Simulation summary

Compound  Symmetry  Case  Theory  Remark  Result  lab value
NbRb3O8  #121  -  PBE  without LO-TO splitting  maximum zone-center phonon frequency (no LO-TO splitting) 882 cm^-1  highest zone-centre phonon 838 cm⁻¹ (powder, Raman)
CSi7  #146  uniaxial strain ε = -0.5% along [11-20]  PBEsol  -  mean atomic volume 15.5 Å³/atom  -
cubic perovskite PbSnO3  Pm-3m  -  PW91  -  mean atomic volume 13.9 Å³/atom  PbSnO3 (Fd-3m): volume 15.39 Å³/atom (diffraction)
AlGaInP3  #156  under biaxial strain of -2% in the (0001) plane  HSE06@PBE  -  theoretical energy band gap 1.79 eV  -